With DFT-PBEsol, we obtain for In4SbAs3 in Amm2 a volume of 29.8 Å³/atom.
With TPSS, we obtain for YSc2GaN4 in R-3m a mean electron effective mass of 0.31 m_e.
Calculations on Mg₂CeCu₉ in P6₃/mmc, no. 194 with r2SCAN+D3(BJ) (remark: doubtful: it includes the strain energy of another functional's geometry) yield a formation energy of -0.11 eV/atom.
Calculations on Ti₃S₅Se in P3m1, no. 156 with PBE+D3(BJ) yield a density of 3.837 g/cm³, a mean distance to the nearest neighbour of 2.422 Å, a lattice constant a of 3.379 Å, a lattice constant c of 16.76 Å and a mean distance from the Ti site to its 6 nearest neighbours of 2.431 Å.
With DFT-PBE, we obtain for ordered In₀.₄Al₀.₄Ga₀.₂N in C2, no. 5 a hole mass (harmonic mean over directions) of 0.442 m_e.
With GFN1-xTB (tight binding), we obtain for Ga₅InAs₆ in P3m1, no. 156 a shear modulus (Hill average) of 26.97 GPa, a Young's modulus (Hill average) of 70.10 GPa, an elastic constant C11 of 98.34 GPa, an elastic constant C12 of 39.39 GPa, an elastic constant C13 of 34.84 GPa and an elastic constant C33 of 110.2 GPa.
With DFT-PBE, we obtain for Al2PSb in R3m (-1% uniaxial strain along [0001]) a hole mass (harmonic mean over directions) of 0.224 m_e, an energy relative to the unstrained cell of 0.909 meV/atom and a uniaxial stress, positive in tension of -1.153 GPa.
Calculations on GeSiCSn in P3m1, no. 156 with AM05 yield a density of states within about 0.2 eV of the Fermi level of 0.071 states/eV per atom.
Calculations on NbPtTe₄ in P2/m, no. 10 with PBE+D3(BJ) yield a density of 8.576 g/cm³, a mean distance to the nearest neighbour of 2.734 Å, a lattice constant a of 5.772 Å, a lattice constant b of 3.823 Å, a lattice constant c of 7.008 Å and a β of the conventional cell of 91.35 °.
With PET-OMAD-S (machine-learned potential), we obtain for CdZnTiSe₄ in I4̄, no. 82 (+1.5% biaxial strain parallel to (001)) a volume of 25.6 Å³/atom.
With revPBE, we obtain for cubic SrZrO3 in Pm-3m a mean electron effective mass of 0.52 m_e.
With EAM (force field), we obtain for Ni₇Au in P4/mmm, no. 123 a lowest optical phonon at the zone centre (negative if imaginary) of 102.8 cm⁻¹.
Calculations on ordered Sc₀.₅Al₀.₅N in P4/mmm, no. 123 ((100) plane strained biaxially by +1.6%, remaining dimensions unchanged) with GW (G0W0@PBEsol) yield a theoretical band gap of 1.77 eV.
With RPBE+U, we obtain for KEuPd₅Cu₅ in Cmm2, no. 35 (+0.75% biaxial strain parallel to (001)) (remark: doubtful) a density of states within about 0.4 eV of the Fermi level of 0.425 states/eV per atom and a spin polarisation near the Fermi level of 12.23 %.
Calculations on ordered W₀.₅Mo₀.₅Te₂ in P3̄m1, no. 164 with rev-vdW-DF2 yield a volume of 25.4 Å³/atom.
With DFT-PBE, we obtain for NaLaVO4 in I4mm (spins alternating (110) planes) a net magnetic moment of 0.00 μB/atom.
With DFT-r2SCAN, we obtain for Ba2YCu3O8 in P4/mmm (+2% biaxial strain in the (001) plane, other dimensions held) a mean distance to the nearest neighbour of 2.133 Å, a shortest distance from Ba to its first shell of neighbours of 2.767 Å and a longest distance from Ba to its first shell of neighbours of 2.803 Å.
Calculations on diamond (C) (+2.4% biaxial strain parallel to (001)) with DFT-PBEsol (remark: doubtful) yield an energy relative to the unstrained cell of 19.67 meV/atom.
Calculations on Ca₂YV₃O₈ in P1̄, no. 2 with PBE+U yield a formation energy of -2.92 eV/atom.
With CHGNet 0.3.0 (machine-learned potential), we obtain for spinel ZnIn₂O₄ a volume of 13.2 Å³/atom.
Calculations on ordered Ba₀.₅Sr₀.₅TiO₃ in Amm2, no. 38 (-1.5% [001] uniaxial strain) with DFT-PBE yield a volume of 12.8 Å³/atom.
With PBE+D3(BJ), we obtain for ordered MoS₁.₅Te₀.₅ in P6̄m2, no. 187 a volume of 18.8 Å³/atom.
With DFT-PBE, we obtain for ordered Al₀.₂₅Ga₀.₇₅N in Cm, no. 8 (remark: doubtful: it includes the strain energy of another functional's geometry) a formation energy of -0.58 eV/atom.
Calculations on B2 RuAl (-1% biaxial strain parallel to (001)) with MACE-MPA-0 (machine-learned potential) yield a volume of 13.4 Å³/atom. Experimentally, unstrained RuAl (Pm-3m) has a volume of 13.39 Å³/atom (diffraction).